Simulation summary

Ba2CaWO6 in I4/m, neutral F interstitial, 30-atom cell; r2SCAN (remark: doubtful); theoretical largest E_g near the Fermi energy: 1.898 eV; vs lab value: undoped Ba2CaWO6 (I4/m): optical gap = 3.6 eV (at room temperature, from the onset of optical absorption)
Pb2SeTe in Pmc21, (010) surface, 7.5 Å film; PBE (remark: doubtful: it includes the strain energy of another functional's geometry); specific surface energy: 0.25 J m⁻²
TlAlPAs in Pm, (010) surface, 18.7 Å film; LDA (remark: doubtful: it includes the strain energy of another functional's geometry); specific surface energy: 0.59 J m⁻²
AlCuSSe in Cm, monoclinic, neutral sulfur antisite on the selenium site (S_{Se}), under -2.25% of biaxial strain in the (11-20) plane (on the ordered crystal's own axes), 36-atom cell; PBE; average outward movement of the atoms coordinating the defect site: -0.037 Å; greatest distance moved by any host atom: 0.070 Å